## Hg2Sb2Se5S, sheet
HSE06@PBE results
calculated band gap: 1.4 eV

## Pb6S5Se in C2/m, (100) surface, 12.8 Å film
RPBE results
calculated band gap: 1.2 eV

## Al<sub>3</sub>P<sub>2</sub>As(11-20) slab in No. 156, 7.8 Å thick
HSE06@PBE results
calculated band gap: 2.0 eV

## In<sub>5</sub>AlAs<sub>4</sub>P<sub>2</sub> in No. 25
r2SCAN+D3(BJ) results
calculated band gap: 0.7 eV

## ordered InP<sub>0.25</sub>As<sub>0.5</sub>Sb<sub>0.25</sub> in No. 25
PBE results
calculated band gap: 0.0 eV

## tetragonal tungsten silicide in No. 139
PBE results
calculated band gap: 0.0 eV
expt.: WSi2 (hexagonal, P6222): band gap = 0.4 eV (film, thermal gap from intrinsic region above 800 K, metastable phase, sheet resistivity vs temperature)

## HfNbN2 in C2/m, (010) surface, 7.7 Å film
PBE results
calculated band gap: 0.0 eV

## ordered AlSe<sub>0.5</sub>S<sub>0.5</sub> in No. 160
HSE06@PBE results
calculated band gap: 2.0 eV

## In<sub>2</sub>AlP<sub>3</sub> in No. 156
HSE06@PBE results
calculated band gap: 2.0 eV

## alpha-GeSe in Pnma, sheet, 2 layers
HSE06@PBE results
calculated band gap: 1.4 eV
expt.: GeSe (Pnma): band gap = 1.26 eV (nanostructure, 4 layers, diffuse reflectance)

## 3R-molybdenum(IV) selenide, isolated sheet, N = 3 layers
HSE06@PBE results
calculated band gap: 1.4 eV
expt.: MoSe2 (R3m): optical gap = 1.54 eV (nanostructure, 1 layer, photoluminescence)

## Bi<sub>6</sub>Te<sub>5</sub>Se in No. 156
HSE06+D3(BJ) results
calculated band gap: 0.1 eV